DFT results

1. FeCoMnNi in #47: MACE-MPA-0 (machine-learned potential) bulk modulus K 150 GPa
2. InGaS₂ in #187, keeping the InGaSe₂ lattice: PBE+D3(BJ) bulk modulus K 12 GPa
3. Zn₂SeTe in #115: PBEsol bulk modulus K 57 GPa
4. ZrRuN₂ in #123, keeping the ZrCrN₂ lattice: PBEsol bulk modulus K 319 GPa
5. iron monosilicide in #198, keeping the RuSi lattice: MACE-MPA-0 (machine-learned potential) bulk modulus K 39 GPa; vs measured: unstrained FeSi (B20, P213): bulk modulus = 184.7 GPa (powder, 300 K, X-ray diffraction in diamond anvil cell)
6. Fe₅CuSe₆ in #148: MACE-MPA-0 (machine-learned potential) bulk modulus K 55 GPa
7. ScIn₃Ga₂P₆ in #8: PET-OMAD-S+D3(BJ) (machine-learned potential) bulk modulus K 72 GPa
8. InGaO₃ in #194: PBE bulk modulus K 167 GPa
9. AlCu in #123: r2SCAN bulk modulus K 129 GPa
10. W₃Zr₄MoSi₈ in #6: MACE-MPA-0 (machine-learned potential) bulk modulus K 180 GPa
11. TiMoN₂ in #187: PET-MAD-S 1.6 (machine-learned potential) bulk modulus K 305 GPa
12. diamond-cubic Ge in Fd-3m: LDA bulk modulus K 73 GPa; vs measured: bulk modulus = 75 GPa (diamond, 300 K)
13. NbWTi₂O₈ in #8: PET-MAD-S 1.6 (machine-learned potential) bulk modulus K 171 GPa
14. MgCdZnO₃ in #156: MACE-MPA-0 (machine-learned potential) bulk modulus K 146 GPa
15. IrCu in P-6m2: MACE-MPA-0 (machine-learned potential) bulk modulus K 244 GPa
16. Mg₅Zn₃S₇Se in #156: PET-OMat-S (machine-learned potential) bulk modulus K 58 GPa
17. TaRhCo₂ in #123: PBEsol bulk modulus K 279 GPa
18. AlGa2N3 in Imm2: MACE-MPA-0+D3(BJ) (machine-learned potential) bulk modulus K 171 GPa
19. Li₂SnWTe₆ in #146: PET-OMat-S (machine-learned potential) bulk modulus K 14 GPa
20. titanium orthosilicate in #216: PBEsol bulk modulus K 116 GPa
21. zinc silicon nitride in #156: PBE bulk modulus K 167 GPa
22. Ga₂SeS in #164: PBE+D3(BJ) bulk modulus K 33 GPa
23. SiGe in Imm2: GFN1-xTB (tight binding) bulk modulus K 77 GPa
24. TaNbN₂ in #187: PET-MAD-S 1.6 (machine-learned potential) bulk modulus K 258 GPa